hexagonal ordered NiAs0.5Sb0.5 (P-6m2), at 8 GPa
functional: PBEsol+SOC
mean atomic volume: 14.6 Å^3/atom

hexagonal Cr2SbTe (P-6m2), +2.4% biaxial strain in the (0001) plane
functional: DFT-PBEsol
mean atomic volume: 20.7 Å^3/atom

rhombohedral LaNi3 (R-3m), -1% uniaxial strain along [1-100]
functional: PET-OMat-S (machine-learned potential)
mean atomic volume: 15.2 Å^3/atom
experimental value: unstrained LaNi3 (R-3m): volume = 15.56 Å³/atom (diffraction)

tetragonal Tl2CdGeTe4 (I-42m)
functional: PET-MAD-S 1.6 (machine-learned potential)
mean atomic volume: 32.8 Å^3/atom
experimental value: volume = 31.08 Å³/atom (175 K, diffraction)

monoclinic MnFe2CoB2 (Cm)
functional: PET-OMat-S (machine-learned potential)
mean atomic volume: 9.0 Å^3/atom

MgZnO2 (P3m1)
functional: WC
mean atomic volume: 11.9 Å^3/atom

CoNiGe2 (Pmn21), +1% biaxial strain in the (001) plane
functional: DFT (LDA)
mean atomic volume: 12.6 Å^3/atom

InGaTeSe (P2/m), at 3 GPa
functional: DFT (r2SCAN)
mean atomic volume: 24.3 Å^3/atom

orthorhombic Sn2WMoSe8 (Imm2), +2.4% uniaxial strain along [001]
functional: r2SCAN+rVV10
mean atomic volume: 23.4 Å^3/atom

HgCuAs (P4/nmm), at 1.5 GPa
functional: DFT-PBE
mean atomic volume: 18.6 Å^3/atom

monoclinic Cu2InAlO4 (C2/m)
functional: SevenNet-l3i5 (machine-learned potential)
mean atomic volume: 12.2 Å^3/atom

trigonal MgGe2PbO5 (P3m1)
functional: rVV10
mean atomic volume: 15.1 Å^3/atom